First-principles data

Crystal & Symmetry & Case & Method & Remark & Result & measured \\
\hline
HfZrSi2O8 & Pm & - & MACE-MPA-0 (machine-learned potential) & - & formation energy -3.12 eV/atom & - \\
Te & Pm-3m, #221 & (111) surface, t$_{film}$ = 3.6 Å & DFT (r2SCAN) & doubtful: it includes the strain energy of another functional's geometry & surface energy 0.49 J/m2 & - \\
WMo$_{3}$Se$_{4}$Te$_{4}$ & P3m1, #156 & point defect S$_{\mathrm{Te}}$ (site 2 of 4), 1 out of 12 & DFT (LDA) & - & computed widest gap near the Fermi level 0.404 eV; computed gap between filled and empty levels 0.404 eV & - \\
ZrTiGe2 & P-6m2 & (11-20) surface, 7.9 Å film & DFT-PBE & - & mean distance to the nearest neighbour 2.584 Å; distance between the film's outermost nuclei 6.574 Å; shortest distance between two atoms 2.513 Å & - \\
Ga4TeSeS2 & R3m & neutral S-on-Se antisite, 32-atom cell, from the pure elements & PET-OMat-S (machine-learned potential) & doubtful: it includes the strain energy of another functional's geometry & formation energy -0.16 eV & - \\
TiGeSi & C2/c, #15 & (100) surface, t$_{film}$ = 8.5 Å & DFT (r2SCAN) & - & density of states within about 0.2 eV of the Fermi level 0.413 states/eV per atom & - \\
SnGeSi$_{14}$ & R3, #146 & - & SevenNet-0 (machine-learned potential) & - & formation energy 0.21 eV/atom & - \\
GaSe & C2/m, #12 & - & r2SCAN+D3(BJ) & - & hole mass (harmonic mean over directions) 0.321 m_e & GaSe (phase not stated): hole mass 0.5 m_e (density-of-states, approximate value, p-type, Hall constant) \\
GaP & - & (110) surface, t$_{film}$ = 9.6 Å & MS2 & doubtful: it includes the strain energy of another functional's geometry & surface energy 0.89 J/m2 & surface energy 1.5 J/m² (single crystal, (110) face, indentation bend fracture) \\
CdTeMoO$_{6}$ & P-42$_{1}$m, #113 & 2D sheet, 1 layer thick & WC & - & ionization energy 7.95 eV & - \\
Ba$_{4}$Pd$_{8}$PN$_{3}$Sb$_{4}$ & I4mm, #107 & - & DFT-PBEsol & - & density 7.715 g/cm³; mean distance to the nearest neighbour 2.487 Å; lattice constant a 7.724 Å; lattice constant c 14.15 Å; mean distance from P to its 5 nearest neighbours 2.531 Å; mean distance from N to its 5 nearest neighbours 2.471 Å & - \\
TiSnS$_{4}$ & Imma, #74 & - & DFT (r2SCAN) & - & formation energy -0.94 eV/atom & - \\
Sr$_{3}$CaAl$_{6}$O$_{13}$ & R3m, #160 & - & DFT-PBEsol & - & energy of mixing from Ca4Al6O13 and Sr4Al6O13 in the I-43m structure 2.799 meV/atom & - \\
CdBiS$_{2}$Cl & Pnma, #62 & (001) surface, t$_{film}$ = 18.8 Å & DFT (LDA) & - & computed smallest direct gap 0.899 eV & - \\
HgZn3S2Se2 & Pmm2 & Te substituting for S (next to 4 Zn), 1 in 8 & DFT (r2SCAN) & - & lattice constant a 4.001 Å; lattice constant b 4.027 Å; lattice constant c 11.51 Å; mean distance from the doped site to its 4 nearest neighbours 2.601 Å; change in volume per atom 2.455 % & - \\
Mg$_{2}$CdZnO$_{4}$ & R-3m, #166 & - & DFT-PBE & - & computed band gap 1.83 eV & - \\
zinc blende ZnS & F-43m, #216 & point defect Br$_{\mathrm{S}}$, x_Br = 25% & DFT-PBEsol & - & lattice constant a 5.542 Å; mean distance from the doped site to its 4 nearest neighbours 2.882 Å; change in volume per atom 10.78 % & - \\
Mo & - & - & DFT-PBE & - & density of states within about 0.4 eV of the Fermi level 0.651 states/eV per atom & - \\
ZrO2 & P42/nmc & - & optB88-vdW & - & volume 11.6 Å³/atom & volume 11.16 Å³/atom (diffraction) \\
CdPbSTe & R3m, #160 & (11-20) surface, t$_{film}$ = 6.3 Å & HSE06@PBE & - & computed smallest direct gap 2.659 eV & - \\
ZnGeN$_{2}$ & R3m, #160 & point defect Ag$_{\mathrm{Zn}}$, 1 out of 7 & DFT-PBE & - & substitution energy 3.14 eV & - \\
AlB$_{2}$N$_{3}$ & Cm, #8 & point defect V$_{\mathrm{N}}^{×}$ (next to 1 B), vs. pure elements, 30 atoms/cell & rSCAN & doubtful: it includes the strain energy of another functional's geometry & formation energy 5.02 eV & - \\
FeCoNi$_{2}$B$_{2}$ & Fmm2, #42 & (110) surface, t$_{film}$ = 5.4 Å & DFT-PBEsol & - & work function 4.71 eV & - \\
HfTe$_{2}$ & Fd-3m, #227 & (001) surface, t$_{film}$ = 8.4 Å & DFT (r2SCAN) & - & surface energy 0.40 J/m2 & - \\
PdNi2 & P-3m1 & (11-20) surface, 5.3 Å film & vdW-DF-cx & - & work function 4.44 eV & - \\
HfZr$_{2}$CN$_{2}$ & Imm2, #44 & (010) surface, t$_{film}$ = 6.9 Å & DFT-PBE & doubtful: it includes the strain energy of another functional's geometry & surface energy 1.53 J/m2 & - \\
MoP & P-6m2 & (11-20) surface, 6.5 Å film & DFT-PBE & - & surface energy 2.31 J/m2 & - \\
Sn$_{2}$Ge$_{4}$Se$_{3}$Te$_{3}$ & Cm, #8 & - & DFT-PBEsol & - & volume 25.8 Å³/atom & - \\
R-Nb$_{2}$O$_{5}$ & - & (110) surface, t$_{film}$ = 11.0 Å & DFT (r2SCAN) & - & surface energy 0.74 J/m2 & - \\
KRb3F2Cl2 & Pm & - & PBE+D3(BJ) & - & mean electron effective mass 0.49 m_e & - \\
Ga$_{2}$NAs & P3m1, #156 & - & PET-OMAD-S (machine-learned potential) & - & formation energy -0.11 eV/atom & - \\
delafossite AgAlO$_{2}$ & R-3m, #166 & point defect V$_{\mathrm{O}}^{×}$, vs. pure elements, 28 atoms/cell & SevenNet-l3i5 (machine-learned potential) & - & formation energy 3.97 eV & - \\